At the DFT (PBE) level, a (110) slab of tetragonal SnS₂ in I4̄2d, No. 122 (10.9 Å film) shows a computed lowest direct bandgap of 1.491 eV. As measured, bulk SnS2 (CdI2 type (C6), P-3m1) has a smallest direct gap of 2.88 eV (direct transition, optical absorption).

According to HSE06@PBE, a 2D sheet of alpha-GeSe in Pnma, No. 62 (2 layers) has a computed lowest direct bandgap of 1.430 eV. In the lab, GeSe (Pnma) shows a smallest direct gap of 1.52 eV (nanostructure, 4 layers, diffuse reflectance).

According to HSE06@PBE, a (010) slab of orthorhombic MgSiN₂ in Pna2₁, No. 33 (16.2 Å film) has a computed lowest direct bandgap of 4.493 eV. In the lab, MgSiN2 (Pna21) shows a smallest direct gap of 6.35 eV (film, optical transmittance).

According to hybrid DFT (HSE06), the (001) surface of cubic KBH4 in F-43m (10.0 Å film) has a computed lowest direct bandgap of 6.887 eV.

According to PBE0@PBE, a sheet of Hf3ZrS4Se4 in P3m1 (2 layers) has a computed lowest direct bandgap of 2.103 eV.

According to DFT (PBE), rock-salt MgSe in Fm-3m has a computed lowest direct bandgap of 2.573 eV. As measured, MgSe (zinc blende, F-43m) has a band gap of 4.05 eV (300 K).

According to r²SCAN+D4, tetragonal AgGaS₂ has a computed lowest direct bandgap of 1.612 eV. Measurements on it find a band gap of 2.7 eV (chalcopyrite, 298 K).

According to DFT (LDA), a 2D sheet of trigonal Sn₂SSe₃ in P3̄m1, No. 164 (1 layer) has a computed lowest direct bandgap of 0.655 eV.

According to HSE06@PBE, rhombohedral AsSbI₆ in R3, No. 146 has a computed lowest direct bandgap of 2.523 eV.

According to DFT (PBEsol), the (11-20) surface of Ge2Sn in P-3m1 (8.4 Å film, hydrogen-capped) has a computed lowest direct bandgap of 0.970 eV.

According to PBE0@PBE, trigonal Ga₂AlPAs₂ in P3m1, No. 156 has a computed lowest direct bandgap of 2.225 eV.

At the HSE06@PBE level, a (112̄0) slab of trigonal GaAl₂AsSb₂ in P3m1, No. 156 (6.4 Å film) shows a computed lowest direct bandgap of 0.868 eV.